With MACE-MPA-0 (machine-learned potential), we obtain for LaMoO4 [C2/c] an atomic volume of 14 Å^3/atom.
With PBEsol, we obtain for MgAgF3 [R-3] an atomic volume of 13 Å^3/atom.
With PBEsol, we obtain for Mg3PCl3 [Pm] a lowest optical phonon frequency at Γ (imaginary shown as negative) of 57.86 cm^-1, a mean high-frequency relative permittivity of 3.433 and a static refractive index n(0) averaged over directions of 1.853.
With PBEsol, we obtain for rhombohedral Pd2Zn3 [R-3m, #166] a density of states within about 0.2 eV of the Fermi energy of 0.204 states/eV per atom, a Voigt–Reuss–Hill shear modulus of 41.97 GPa, an E_VRH of 114.8 GPa, a stiffness matrix element C11 of 254.0 GPa, a stiffness matrix element C12 of 114.2 GPa and a stiffness matrix element C13 of 87.58 GPa.
Calculations on 3R-tantalum(IV) sulfide (-3% uniaxial strain along [0001]) with LDA yield an atomic volume of 18 Å^3/atom. Experimentally, unstrained TaS2 (Fmm2) has a volume of 35.06 Å³/atom (diffraction).
Calculations on trigonal Fe2Co3Sn [P-3m1, #164] with HSEsol (remark: without LO-TO splitting) yield a highest phonon wavenumber at q = 0 (without LO–TO splitting) of 294 cm^-1.
Calculations on hexagonal CoSi2Al6 [P-62m, #189] with SevenNet-0 (machine-learned potential) yield an atomic volume of 15 Å^3/atom.
With HSE06, we obtain for NaCl-type indium(III) phosphide a density of states within about 0.2 eV of the Fermi energy of 0.444 states/eV per atom and a Fermi-surface average of vF of 7.549 10⁵ m/s.
With PBEsol, we obtain for NiAl4Si [P4/mmm] a density of states within about 0.2 eV of the Fermi energy of 0.318 states/eV per atom.
Calculations on trigonal MnFe2Hf3Sb6 [P-31m, #162] with HSE06 yield an E_form of 0.0 eV/atom.
Calculations on cubic Pt7Ag [Fm-3m, #225] with LDA (remark: doubtful) yield a density of states within about 0.2 eV of the Fermi energy of 1.362 states/eV per atom.
Calculations on tetragonal SrIrRhB2 [I-4m2, #119] with HSE12s (remark: without LO-TO splitting) yield a highest phonon wavenumber at q = 0 (without LO–TO splitting) of 575 cm^-1.